First-principles data

HSE06 hybrid DFT predicts that CrCo₃S₄ (P-43m) has a calculated band gap of 0.00 eV. HSE06 hybrid DFT gives MnS₂ (P-3m1) a calculated band gap of 0.00 eV. As measured, MnS2 (Pa-3) has a band gap of 2.0 eV (approximate value quoted from Zhou et al.). HSE12 gives a (10-11) film of Rb2HfCl6 (about 12 Å thick ({111} on the underlying cubic axes)) a calculated band gap of 6.00 eV. DFT-LDA predicts that the (10-10) surface of Sc₃FeGa₃Sn₂ (P-62m) (film thickness 6.0 Å) has a calculated band gap of 0.00 eV. HSEsol predicts that ordered In₀.₆Al₀.₄Sb (Imm2) has a calculated band gap of 0.94 eV. HSE06 hybrid DFT gives a (001) thin film of ZrIn₂ (thickness ~14 Å, Al replacing the outermost In atoms) a calculated band gap of 0.00 eV. sX-LDA gives a (11-20) thin film of KIrS₂ (roughly 11 angstroms thick, using the ordered phase's crystallographic axes) a calculated band gap of 1.16 eV. optB88-vdW gives RbNbS₃ (Cmc2₁) a calculated band gap of 0.00 eV. r2SCAN meta-GGA predicts that the (110) surface of Ga₃PAs₂ (C222₁) (film thickness 10.6 Å) has a calculated band gap of 1.13 eV. r2SCAN meta-GGA predicts that PdPt₃In₄ (Im-3m) has a calculated band gap of 0.00 eV. MVS gives the (11-20) surface of LaTlSeTe (R3m) (film thickness 4.5 Å) a calculated band gap of 2.67 eV. HSE06 hybrid DFT gives the (11-20) surface of Ru3Ir2Ni (P3m1) (6.7 Å film) a calculated band gap of 0.00 eV. WC predicts that Zr₂TiPd₃GeSi₂ (Imm2) has a calculated band gap of 0.72 eV. HISS+SOC gives the (11-20) surface of NiAuSnSb (P3m1) (film thickness 6.2 Å) a calculated band gap of 0.00 eV. HSE06 hybrid DFT gives Ba2Sr3Au2O8 (Fmm2) a calculated band gap of 2.99 eV. GGA-PBEsol predicts that a (10-10) film of Mn2AlO6 (about 8 Å thick (on the ordered crystal's own axes)) has a calculated band gap of 0.00 eV. HSE06 hybrid DFT predicts that the (101) surface of CaAu4Ag2 (I4/mmm) (8.5 Å film) has a calculated band gap of 0.00 eV. HSE06 hybrid DFT predicts that B₄As₃P (P-43m) has a calculated band gap of 1.85 eV. PBEsol+D3(BJ)+SOC gives the (100) surface of Sc₂Pd₂Ga (Immm) (film thickness 8.5 Å) a calculated band gap of 0.00 eV. rev-vdW-DF2 predicts that the (001) surface of Zr₄TaN₄ (I4/m) (film thickness 6.9 Å) has a calculated band gap of 0.00 eV. HISS gives the (11-20) surface of CsAgTeCl₆ (P312) (film thickness 6.9 Å) a calculated band gap of 3.84 eV. HSE06 hybrid DFT predicts that La2Ru2Ir2As3P (C2) has a calculated band gap of 0.00 eV. HSE06 hybrid DFT gives the (110) surface of TiTa₂C₂ (C2/c) (film thickness 8.8 Å) a calculated band gap of 0.00 eV. r2SCAN meta-GGA gives the (010) surface of WAs₂ (Cmc2₁) (film thickness 17.6 Å) a calculated band gap of 0.00 eV.